First-principles data

LDA gives alpha-Ti in P63/mmc (-0.8% biaxial strain in the (10-10) plane) a lattice parameter c of 4.491 Å, a ρ of 4.982 g/cm3, an average distance from each atom to its closest neighbor of 2.777 Å, a shortest center-to-vertex distance in the Ti coordination polyhedron of 2.777 Å, a distance from Ti to its farthest first-shell neighbor of 2.877 Å and a relative change in the (10-10) interplanar spacing of 0.853 %. Experiment gives unstrained Ti (hexagonal, P63/mmc) a density of 4.54 g/cm³. Experiment gives unstrained Ti (α (hcp), P63/mmc) a = 2.95, c = 4.681 Å (XRD).
PBEsol gives HfSeN2S in No. 119 (remark: doubtful) a lattice parameter c of 11.87 Å and an average nearest-neighbor distance at the 4-coordinate Hf site of 2.064 Å.
PBE gives ordered Hf0.5Zr0.5O2 in No. 115 (uniaxial strain ε = +2% along [100]) a lattice parameter c of 5.242 Å, a ρ of 8.057 g/cm3, an average distance from each atom to its closest neighbor of 2.075 Å, a shortest center-to-vertex distance in the Zr coordination polyhedron of 2.063 Å, a distance from Zr to its farthest first-shell neighbor of 2.099 Å and a mean lateral strain ε_lat of -0.654 %.
PBEsol gives wurtzite AlN in No. 186 ((10-10)-plane biaxial strain: +0.8%) a lattice parameter c of 5.024 Å, a ρ of 3.218 g/cm3, an average distance from each atom to its closest neighbor of 1.895 Å, a shortest center-to-vertex distance in the N coordination polyhedron of 1.895 Å, a distance from N to its farthest first-shell neighbor of 1.913 Å and a relative change in the (10-10) interplanar spacing of -0.505 %. In experiments on unstrained AlN (P63mc), a = 3.112, c = 4.982 Å (300 K). In experiments on unstrained AlN (hexagonal, P63mc), the density is 3.26 g/cm³ (theoretical).
PBE gives Sr2Fe2OS2F2 in No. 139 (uniaxial strain ε = -1% along [100]) a lattice parameter c of 18.31 Å, a ρ of 4.551 g/cm3, an average distance from each atom to its closest neighbor of 2.350 Å, a shortest center-to-vertex distance in the F coordination polyhedron of 2.481 Å, a distance from F to its farthest first-shell neighbor of 2.495 Å and a mean lateral strain ε_lat of 0.312 %. Experiment gives unstrained Sr2Fe2OS2F2 (I4/mmm) a = 4.04, c = 17.998 Å (293 K, diffraction).
PBEsol gives K5AuAs2 in P63/mmc (+1.6% biaxial strain in the (10-10) plane) a lattice parameter c of 19.46 Å, a ρ of 3.274 g/cm3, an average distance from each atom to its closest neighbor of 3.000 Å, a shortest center-to-vertex distance in the As coordination polyhedron of 2.485 Å, a distance from As to its farthest first-shell neighbor of 2.485 Å and a relative change in the (10-10) interplanar spacing of -0.929 %. In the lab, unstrained K5AuAs2 (P63/mmc) shows a = 5.73, c = 19.216 Å (single crystal, single-crystal X-ray diffraction).
PBEsol predicts that VTaC2 in No. 141 (uniaxial strain ε = +1% along [100]) has a lattice parameter c of 8.566 Å, a ρ of 10.56 g/cm3, an average distance from each atom to its closest neighbor of 2.115 Å, a shortest center-to-vertex distance in the Ta coordination polyhedron of 2.156 Å, a distance from Ta to its farthest first-shell neighbor of 2.182 Å and a mean lateral strain ε_lat of -0.152 %.
PBE gives AlH3 in R-3c (-2% uniaxial strain along [0001]) a lattice parameter c of 11.60 Å, a ρ of 1.468 g/cm3, an average distance from each atom to its closest neighbor of 1.718 Å, a shortest center-to-vertex distance in the Al coordination polyhedron of 1.718 Å, a distance from Al to its farthest first-shell neighbor of 1.718 Å and a mean lateral strain ε_lat of 0.616 %. Experimentally, unstrained AlH3 (hexagonal, R-3c) has c = 11.81 Å. Experimentally, unstrained AlH3 (α, R-3c) has a density of 1.477 g/cm³.
PBEsol predicts that HgS in No. 186 ((10-10)-plane biaxial strain: -1.5%) has a lattice parameter c of 13.39 Å, a ρ of 7.660 g/cm3, an average distance from each atom to its closest neighbor of 2.537 Å, a shortest center-to-vertex distance in the S coordination polyhedron of 2.536 Å, a distance from S to its farthest first-shell neighbor of 2.550 Å and a relative change in the (10-10) interplanar spacing of 1.783 %. Experimentally, unstrained HgS (cinnabar, P3121) has a density of 8.176 g/cm³ (298 K, artificial).
PBE+D3(BJ) predicts that BiSb3Te6 in No. 160 ((0001)-plane biaxial strain: +1.5%) has a lattice parameter c of 58.94 Å, a ρ of 6.863 g/cm3, an average distance from each atom to its closest neighbor of 3.063 Å, a shortest center-to-vertex distance in the Bi coordination polyhedron of 3.073 Å, a distance from Bi to its farthest first-shell neighbor of 3.240 Å and a relative change in the (0001) interplanar spacing of -1.655 %.
PBE predicts that Ag2PbGeSe4 in I-4 (-1% uniaxial strain along [110]) has a lattice parameter c of 12.68 Å, a ρ of 5.688 g/cm3, an average distance from each atom to its closest neighbor of 2.555 Å, a shortest center-to-vertex distance in the Ag coordination polyhedron of 2.672 Å, a distance from Ag to its farthest first-shell neighbor of 2.730 Å and a mean lateral strain ε_lat of 0.363 %.
PBE+D3(BJ) gives ZnGeN2 in No. 187 (at a pressure of 1 GPa) (remark: doubtful) a lattice parameter c of 5.299 Å.